{"compound": "Rb₂PdC₂", "space_group": "P-3m1", "system": "with the lattice vectors of K₂PdC₂", "method": "DFT (PBEsol)", "remark": "without LO-TO splitting", "highest zone-center phonon frequency [cm-1]": 1871, "lab value": "unstrained Rb2PdC2 (P-3m1): highest zone-centre phonon 1842 cm⁻¹ (powder, Raman)"}
{"compound": "Sn₂TaNb₃Ge₄Sb₂", "space_group": "I4mm", "method": "r²SCAN+rVV10", "remark": "doubtful: it includes the strain energy of another functional's geometry", "formation energy [eV/atom]": -0.3}
{"compound": "rutile HfO₂", "method": "vdW-DF-cx", "volume [Å³/atom]": 12, "lab value": "HfO2 (P21/c): volume 11.53 Å³/atom (diffraction)"}
{"compound": "SnGe4", "space_group": "R3m", "system": "+1.2% biaxial strain in the (010) plane", "method": "GFN1-xTB (tight binding)", "energy relative to the unstrained cell [meV/atom]": 2.538, "mean in-plane stress, positive in tension [GPa]": 1.312}
{"compound": "4H-GeC", "space_group": "P63mc", "system": "+2% biaxial strain in the (0001) plane", "method": "GW (G₀W₀@PBE)", "theoretical band gap [eV]": 2.6}
{"compound": "Ni₂Ge", "space_group": "P6₃/mmc", "system": "pressurized to 5 GPa", "method": "DFT (PBEsol)", "density of states within about 0.2 eV of the Fermi level [states/eV per atom]": 0.590}
{"compound": "ZrSnPt₂S₈", "space_group": "C2/m", "method": "DFT (PBE)", "mean distance from the Zr site to its 6 nearest neighbours [Å]": 2.586}
{"compound": "MgGeO₃ ilmenite", "system": "pressurized to 2.5 GPa", "method": "r2SCAN meta-GGA", "mean electron effective mass [m_e]": 0.36}
{"compound": "ReMo₃S₈", "space_group": "P-6m2", "method": "DFT (PBE)", "remark": "doubtful: it includes the strain energy of another functional's geometry", "formation energy [eV/atom]": -0.7}
{"compound": "AlTaO4", "space_group": "I41md", "system": "+1.5% biaxial strain in the (001) plane", "method": "GLLB-SC", "theoretical smallest direct gap [eV]": 5.200}
{"compound": "TiSi", "space_group": "Cmmm", "system": "+4.5% biaxial strain parallel to (001), zero out-of-plane strain", "method": "DFT-LDA", "remark": "without LO-TO splitting", "highest zone-center phonon frequency [cm-1]": 324}
{"compound": "α-Zn₃P₂", "system": "(100) plane strained biaxially by +3%", "method": "WC", "remark": "doubtful: the gap is so narrow that the bands may be crossed or inverted", "theoretical smallest direct gap [eV]": 0.025, "lab value": "unstrained Zn3P2 (P42/nmc): band gap 1.5 eV (300 K, direct)"}
{"compound": "Na3HF2", "space_group": "C2/m", "system": "-1.6% uniaxial strain along [100]", "method": "DFT (PBE)", "volume [Å³/atom]": 13}
{"compound": "Cd₂ZnS₂Se", "space_group": "P3m1", "system": "sheared by +2.25% between the [0001] and [1-100] axes", "method": "DFT (PBE)", "energy relative to the unstrained cell [meV/atom]": 0.673, "shear stress [GPa]": 0.379}
{"compound": "BiTiO₃", "space_group": "R3m", "method": "TPSS", "density of states within about 0.2 eV of the Fermi level [states/eV per atom]": 0.585}
{"compound": "Ti3Al3C5", "space_group": "P63/mmc", "system": "-1% biaxial strain in the (0001) plane", "method": "r2SCAN meta-GGA", "density of states within about 0.4 eV of the Fermi level [states/eV per atom]": 0.115, "energy relative to the unstrained cell [meV/atom]": 3.767, "mean in-plane stress, positive in tension [GPa]": -5.681}
{"compound": "Tl3AsSe2S", "space_group": "Cm", "system": "+0.75% biaxial strain in the (001) plane", "method": "DFT (PBEsol)", "mean electron effective mass [m_e]": 0.28}
{"compound": "TaW5", "space_group": "Cmmm", "system": "at 3 GPa", "method": "DFT (PBEsol)", "density of states within about 0.2 eV of the Fermi level [states/eV per atom]": 0.402}
{"compound": "ZrSn₃O₈", "space_group": "P2", "method": "DFT (PBE)", "theoretical band gap [eV]": 1.8}
{"compound": "Ge₂Sc₂Se₅", "space_group": "P-3m1", "method": "rev-vdW-DF2", "hole mass (harmonic mean over directions) [m_e]": 0.668}
{"compound": "RbKBi₂O₄", "space_group": "C2", "method": "SevenNet-0+D3(BJ) (machine-learned potential)", "formation energy [eV/atom]": -1.5}
{"compound": "Ta4NiAl11", "space_group": "C222", "method": "MACE-MPA-0 (machine-learned potential)", "volume [Å³/atom]": 15}
{"compound": "La₂PbSnO₆", "space_group": "R-3", "method": "DFT-LDA", "bulk modulus [GPa]": 99}
{"compound": "BaScIr6Si4", "space_group": "P6/mmm", "method": "DFT (PBEsol)", "volume [Å³/atom]": 16}